Simulation summary

According to r2SCAN+rVV10, Ga2NH2F5 [P1, No. 1] has a volume of 9.6 Å³/atom.
According to r2SCAN+rVV10, PdBaS2 [Cmcm, No. 63] has a density of 5.05 g/cm³, an energy above competing phases of 15 meV/atom and a cohesive energy of 4.65 eV/atom.
According to PBEsol against the same structure, Rb2KScF6 [R3] (compare: structure) has an energy in PBEsol above the lower structure in its try's report of 25 meV per atom.
According to r²SCAN, Fe2CuNaO4 [P21, No. 4] has a density of 4.41 g/cm³, an energy above competing phases of 57 meV/atom and a cohesive energy of 4.67 eV/atom.
At the r²SCAN level, C15 Mg2Gd shows a volume of 26.6 Å³/atom. In the lab, it shows a volume of 26.27 Å³/atom (diffraction).
At the a test of r2SCAN+U's magnetic order (no splitting calculated) level, TiCrF5 [C2/c, No. 15] shows a mean altermagnetic splitting in HSE06 of 0.000 eV.
At the r²SCAN level, NaSrCu2F7 [C2/c] shows a net magnetic moment of 0.00 μB/atom.
At the r2SCAN+rVV10 level, Li5BO4 [P21/m, No. 11] shows a formation energy of -2.25 eV/atom.